Simulation summary

| Crystal | Symmetry | Case | Functional | Remark | Result | lab value |
|---|---|---|---|---|---|---|
| tetragonal Ni3Pt2Fe | P4/mmm, tetragonal | biaxially strained by +1% in the (001) plane | PBEsol | - | strain normal to the (001) plane -1.399 % | - |
| BaSc2ZrS4 | C2/m | +1.5% biaxial strain in the (001) plane | MACE-MPA-0 (machine-learned potential) | - | energy relative to the unstrained cell 3.738 meV/atom; mean in-plane stress, positive in tension 1.762 GPa | - |
| Ga2Al3BN6 | P3m1 | - | r2SCAN | doubtful: it includes the strain energy of another functional's geometry | formation energy -1.10 eV/atom | - |
| fluorite-type NbH2 | Fm-3m, cubic | - | PBE | without LO-TO splitting | highest zone-center phonon 1263 cm-1 | - |
| monoclinic NiPt2Pd3Ge3 | Pm, monoclinic | - | MACE-MPA-0 (machine-learned potential) | - | volume 15.0 Å³/atom | - |
| trigonal ZnCaO2 | P3m1, trigonal | biaxially strained by -4.5% in the (11-20) plane | LDA | - | energy relative to the unstrained cell 15.31 meV/atom; mean in-plane stress, positive in tension -2.882 GPa | - |
| B1 MgO | - | - | PET-OMAD-S (machine-learned potential) | - | bulk modulus 163 GPa | bulk modulus 167 GPa (room temperature or extrapolated to static limit) |
| orthorhombic NbScLa2 | Pmm2, orthorhombic | - | LDA | - | density 7.064 g/cm³; lattice constant a 3.121 Å; lattice constant b 5.345 Å; lattice constant c 5.858 Å; mean distance from the La site to its 12 nearest neighbours 3.270 Å | - |
| 8H-SiC | P63mc | +1% uniaxial strain along [1-100] | PBEsol | - | calculated band gap 1.60 eV | unstrained SiC (8H, P63mc): band gap 2.86 eV (indirect, exciton gap) |
| HfZrSe4 | Pc | - | LAK | - | calculated band gap 0.79 eV | - |
| orthorhombic TaGaO4 | Cmc21, orthorhombic | - | SCAN | doubtful: it includes the strain energy of another functional's geometry | formation energy -2.47 eV/atom | - |
| monoclinic Mo3W4 | C2/m, monoclinic | -0.75% axial strain in the [001] direction | PET-OMat-S (machine-learned potential) | - | volume 16.0 Å³/atom | - |
| Y2HfTiO7 | Cm | at 10 GPa | r2SCAN | - | lattice constant a 25.00 Å; lattice constant b 3.683 Å; lattice constant c 5.639 Å; density 6.606 g/cm³; mean distance to the nearest neighbour 1.966 Å; shortest distance from Y to its first shell of neighbours 2.187 Å | - |
| Cd3Be3SSe5 | P3m1 | -4.5% biaxial strain in the (0001) plane | HSE06@PBE | - | calculated band gap 1.15 eV | - |
| tetragonal HfO2 | P42/nmc, tetragonal | - | SevenNet-l3i5 (machine-learned potential) | - | volume 11.3 Å³/atom | HfO2 (P21/c): volume 11.53 Å³/atom (diffraction) |
| inverse perovskite Ba3PbO | Pm-3m | - | MACE-MPA-0 (machine-learned potential) | - | volume 33.9 Å³/atom | volume 32.54 Å³/atom (diffraction) |